DFT results

potassium thorium selenide (KThSe4) (Cmmm, orthorhombic), wavelength: 633, thickness: 10 by PBEsol, for the best-conducting or the mean polarisation -> energy of the first plasmon for the polarisation of highest conductivity or averaged over polarisations 13.36 eV, photon energy for an interband contribution of 1 to the imaginary permittivity (light polarized along the best-conducting direction or polarization-averaged) 1.38 eV
Na2B2F4H4 (C2, monoclinic) by DFT-HSE06 -> theoretical band-gap energy 7.87 eV
Sr4NaB3N6 (Im-3m, cubic) by DFT-r2SCAN -> static dielectric constant ε_0 12.1
scandium indium tin carbide (Sc2In6SnC) (R-3m, rhombohedral) by DFT-r2SCAN -> solar absorptance α_s (flat surface) 18 %, plasmonic quality factor −ε_1/ε_2 at 532 nm 1.99, optical reflectivity at a wavelength of 532 nm 85 %, T_vis (daylight, 10 nm thick film) 12 %, reflectance contrast between polarisations at 532 nm 4 points
KPH2 (Imm2, orthorhombic) by r²SCAN, of the electrons alone, at long wavelengths -> refr. index 1.752, refractive index anisotropy (Δn) 0.178
IrAsS (Pca21) by r²SCAN+rVV10 -> theoretical density 10.21 g/cm3, formation energy ΔE_cp relative to the most competing phases -175 meV per atom, cohesion energy 5.30 eV/atom [lab value: IrAsS (pyrite-type derivative): density = 10.23 g/cm³ (298 K, X-ray density)]
tetragonal double perovskite GaSr2SbO6 by DFT-r2SCAN -> effective hole mass m_h* along the direction of largest mass 2.62 mₑ, VB1–VB2 splitting at the VBM 0.00 eV, closest approach in energy of the next band to the lowest conduction band in the vicinity of the CBM 3.89 eV, smallest energy separation to the next band among states near the valence band maximum 0.00 eV
MgIn2 (I41/amd) by DFT-r2SCAN -> theoretical band-gap energy 0.00 eV
potassium platinum silicide (KPt2Si2) (I4/mmm, tetragonal) by DFT-r2SCAN -> net magnetic moment μ 0.00 μB/atom
BaF6 (Fddd) by DFT-r2SCAN -> theoretical density 3.47 g/cm3, formation energy ΔE_cp relative to the most competing phases 91 meV per atom, cohesion energy 2.77 eV/atom
Ba2Sr intermetallic (Cmmm, orthorhombic) by DFT-PBEsol -> logarithmically averaged phonon energy ħω_log 5.2 meV, λ × mean-squared phonon energy 10 meV²
calcium gallium sulfide (CaGa2S4) (I-4, tetragonal) by DFT-r2SCAN -> volume 23.2 A^3/atom [lab value: CaGa2S4 (P21/c): volume = 22.55 Å³/atom (270 K, diffraction)]
SnInSeCl (Cmcm, orthorhombic) by DFT-r2SCAN -> electron effective mass 0.36 mₑ
lead bismuth telluride (PbBiTe4) (P2/m, monoclinic) by r²SCAN+rVV10, from the optical spectrum -> Drude plasma frequency 6.04 eV
BaCdIn2Pb intermetallic (I4mm, tetragonal), pair: Cd In by a learned potential, in random cells that it relaxed and DFT didn't -> chemical ordering energy predicted by a machine learning interatomic potential 8 meV per atom
indium gallium sulfide (InGaS2) (Pmn21, orthorhombic) by DFT-r2SCAN -> bulk modulus 27 GPa
HfMoSi (Pnma) by DFT-r2SCAN -> net magnetic moment μ 0.00 μB/atom
BaHBr (P4/nmm) by DFT-r2SCAN -> volume 25.5 A^3/atom [lab value: volume = 25.79 Å³/atom (diffraction)]
HfSiTe (P4/nmm, tetragonal), wavelength: 633, thickness: 10 by DFT-PBEsol -> minimum principal-axis plasma energy ħω_p,min 1.47 eV, plasma frequency anisotropy ω_p,mid/ω_p,max along the principal axes 1, optical reflectivity at a wavelength of 633 nm 41 %, plasmonic quality factor −ε_1/ε_2 at 633 nm 0.00, lightness L* 71, a* (CIE 1976 L*a*b*) -2
ZrSCl (P3m1, trigonal) by r²SCAN+rVV10 -> theoretical band-gap energy 0.00 eV
CsBO2 (R-3c, rhombohedral) by r²SCAN+rVV10 -> pressure derivative of the average refractive index (dn/dP) 17.85 10⁻³ per GPa, largest stress-optical coefficient 7.9 per TPa, maximum acousto-optic figure of merit M_2 for longitudinal waves 13.81 10⁻¹⁵ s³/kg, maximum Brillouin figure of merit n⁷p²/(ρv) 157.8 10⁻⁹ m² s/kg
Ta3TeSe5 (Cm) by r²SCAN+rVV10 -> theoretical band-gap energy 0.00 eV
lithium bismuth oxide (LiBiO3) (Pnma, orthorhombic) by DFT-r2SCAN -> volume 11.6 A^3/atom
BaSrHg4 intermetallic (Immm, orthorhombic) by DFT-r2SCAN -> volume 30.6 A^3/atom
WAs2Te2 (P3m1, trigonal), start: r²SCAN by G₀W₀@r²SCAN -> lowest direct QP gap from one-shot GW starting from r2SCAN 1.31 eV, G₀W₀/r²SCAN gap difference E_g(direct) − E_g(fundamental) 0.23 eV
lanthanum titanium niobium oxide (LaTiNbO6) (P212121, orthorhombic) by DFT-r2SCAN -> theoretical band-gap energy 3.44 eV
SnGeI4 (P2/m, monoclinic) by HSE06+D3 -> E_f -0.42 eV/atom
CuSiB6 (Cmce, orthorhombic) by DFT-r2SCAN -> E_f 0.03 eV/atom
VGaAl2 intermetallic (I4/mmm, tetragonal) by DFT-PBEsol -> electrical resistivity of a square nanowire 8 nm wide at room temperature 88.4 μΩ·cm
lithium iron technetium oxide (Li2FeTcO6) (R-3, rhombohedral) by r²SCAN+U -> E_f -1.77 eV/atom
lithium indium germanide (Li3In4Ge4) (P-43m, cubic) by r²SCAN, for the best-conducting or the mean polarisation -> energy of the first plasmon for the polarisation of highest conductivity or averaged over polarisations 12.96 eV
barium niobium telluride (BaNb2Te4) (Pmm2, orthorhombic) by an independent-particle absorption spectrum (r²SCAN+rVV10, shifted to G0W0's gap) -> theoretical offset of the absorption edge above E_g 0.47 eV